formula & space group & system & observed & method & remark & volume [Å³ per atom] \\
\hline
Au$_2$LaMn & P4/mmm & -1% biaxial strain in the (001) plane & - & DFT (PBEsol) & - & 20 \\
ZrTa4C5 & C2/m & -2.4% biaxial strain in the (001) plane & - & DFT (PBE) & - & 11 \\
SiC (silicon carbide) & P3m1 & - & SiC (24-layer polytype, R3m): volume = 10.37 Å³/atom (diffraction) & MACE-MPA-0 (machine-learned potential) & doubtful: it relaxed to a cell whose proportions differ from the given one's by over 8% & 10 \\
GeHfSiTa & Pmm2 & at 16 GPa & - & r2SCAN meta-GGA & - & 16 \\
CdTe (cadmium telluride) & - & +3.6% uniaxial strain along [001] & unstrained CdTe (F-43m): volume = 34.01 Å³/atom (diffraction) & PET-OMat-S+D3(BJ) (machine-learned potential) & - & 35 \\
La$_3$O$_{14}$SiV$_5$ & P1 & - & - & PBE+U & - & 14 \\
BaHfS$_3$ (barium hafnium sulfide) & P4mm & - & - & MACE-MPA-0 (machine-learned potential) & - & 25 \\
ordered Si$_{0.125}$Ge$_{0.875}$ & P$\bar{4}$3m & -0.5% biaxial strain in the (001) plane & - & DFT (PBE) & - & 23 \\
AgF & Pm-3m & - & AgF (Fm-3m): volume = 14.89 Å³/atom (diffraction) & MACE-MPA-0 (machine-learned potential) & - & 14 \\
AlDy$_6$Fe$_{16}$In$_6$ & Fm$\bar{3}$m & - & - & DFT (PBE) & - & 17 \\
AlBiGaN & Pmm2 & - & - & PBE+D3(BJ) & - & 20 \\
ordered Ta$_{0.5}$Nb$_{0.5}$N & P3m1 & - & - & DFT (PBEsol) & - & 13 \\